DFT results

YIn4N5 (space group I4/mmm) by PBEsol → volume 13 Å3/atom
moganite (SiO2) (space group C2/c), -1% uniaxial strain along [001] by PET-OMat-S (machine-learned potential) → volume 14 Å3/atom [measured: unstrained SiO2 (C2/c): volume = 12.67 Å³/atom (298 K, diffraction)]
berthierite (FeSb2S4), +1.2% biaxial strain in the (001) plane by r²SCAN → unit-cell parameter a 11.43 Å, length of lattice vector b 3.687 Å, c lattice constant 13.69 Å, density 4.922 g/cm³, nearest-neighbor distance averaged over all atoms 2.369 Å, min. Fe–1NN distance 2.253 Å [measured: FeSb2S4 (Pnma): a = 11.423, b = 3.765, c = 14.174 Å (diffraction, on the paper's own axes); unstrained FeSb2S4 (berthierite, Pnma): density = 4.6 g/cm³]
Ta2Nb2AsP3 (space group C2) by PET-OMat-S (machine-learned potential) → volume 16 Å3/atom